First-principles data

SrSiN2 (space group I-42d, #122) by r²SCAN → computed minimum direct energy gap 3.95 eV [expt.: SrSiN2 (P21/c): band gap = 4.2 eV (powder, diffuse reflectance)]